| Formula | Space group | Method | Bulk modulus B0 [GPa] | lab value |
|---|---|---|---|---|
| orthorhombic tin monoselenide | Pnma, #62 | r2SCAN+rVV10 | 30 | bulk modulus 31.1 GPa (alpha-SnSe, GeS type, orthorhombic Pnma, synchrotron powder XRD in DAC) |